SevenNet-l3i5 (machine-learned potential) predicts that Cu6ZnO8 in Fm-3m has a polycrystalline P-wave velocity of 5.991 km/s, a transverse sound velocity vt of the polycrystalline aggregate of 2.421 km/s and an elastic Debye temperature θD of 350.4 K.
HSE06 predicts that titanite-type CaGe2O5 in C2/c (+3.6% shear strain between [100] and [010]) has a calculated energy gap of 4.62 eV.
PBEsol predicts that half-Heusler TiNiSn has a GH of 73.94 GPa, an E_VRH of 188.2 GPa, a C11 of 244.2 GPa, a C12 of 85.17 GPa and a C44 of 70.43 GPa. In the lab, it shows a shear modulus of 67.5 GPa (half-Heusler, isotropic polycrystal, printed as c44, RUS) and a Young's modulus of 171.6 GPa.
r2SCAN+rVV10 predicts that C7H3F2As in No. 11 (at 2 GPa) has an electron effective mass of 2.16 m₀.
r2SCAN predicts that LaYbSe2S in No. 36 (+1.5% uniaxial strain along [010]) (remark: 4f levels left out) has a direction-averaged hole mass mh (harmonic mean) of 0.527 m₀, a strain energy per atom of 1.145 meV per atom and a uniaxial tensile stress (negative in compression) of 0.954 GPa.
PBEsol gives MgGa2GeN4 in Pmm2 (on the lattice of MgGa2SnN4) an incompressibility of 111 GPa.
r2SCAN gives CdZnSnO4 in No. 51 (-1% uniaxial strain along [001]) an electron effective mass of 0.20 m₀.
PBEsol predicts that AgCuBr6 in No. 148 has a N(E) within ~0.2 eV of EF of 0.974 states/eV per atom.